* CaCo2S4 in Fd-3m: PET-OMAD-S (machine-learned potential) atomic volume 17.7 A^3/atom
* Hf1 N4 Nb1 Zr2 in No. 160, uniaxial strain ∥ [0001]: -0.75%: PBEsol average Poisson strain 0.239 %
* YLuTa2O8 in P2: PBE (remark: doubtful) longest O bond length in the first coordination shell 2.250 Å
* Mn1 W3 in No. 166: PET-OMat-S (machine-learned potential) elastic tensor component C44 113.7 GPa, Poisson's ratio ν_H in the Hill approximation 0.302, longitudinal sound velocity v_l (polycrystalline) 5.011 km s⁻¹, speed of sound (shear waves, polycrystal) 2.667 km s⁻¹, Debye temperature derived from elastic moduli 358.5 K
* ScHfFe4 in F-43m, -3% biaxial strain in the (110) plane: PBEsol (remark: doubtful) elastic strain energy 24.40 meV atom⁻¹
* Rb2Li3FeO4 in Ibam: PBE+U lattice constant a 4.989 Å, b-axis length 9.906 Å, length of lattice vector c 11.59 Å
* β-TaNO, uniaxial strain ∥ [100]: +1.5%: LDA CBM effective mass 0.90 m₀
* tetragonal PbTiO3, +1.2% (100) biaxial strain: PBE (remark: without LO-TO splitting) top zone-centre optical mode 756 cm⁻¹; vs measured: unstrained PbTiO3 (tetragonal perovskite, P4mm): highest zone-centre phonon 626.8 cm⁻¹ (ceramic, 300 K, unpolarised Raman)
* B1 LiCl: LDA CBM effective mass 0.45 m₀
* Mg2Sn3O8 in P63mc: PBE harmonic mean of the directional hole effective masses 3.154 m₀
* Ba1 O3 Re1 in No. 194: PBE heat of formation -1.89 eV/atom
* Ag1 Cu1 Ga2 Se4 in No. 82, uniaxial strain ∥ [110]: -2.25%: PBEsol length of lattice vector c 11.33 Å, ρ 5.729 g/cm³, average nearest-neighbour interatomic distance 2.421 Å, shortest center-to-vertex distance in the Ga coordination polyhedron 2.422 Å, longest Ga bond length in the first coordination shell 2.441 Å, average Poisson strain 0.738 %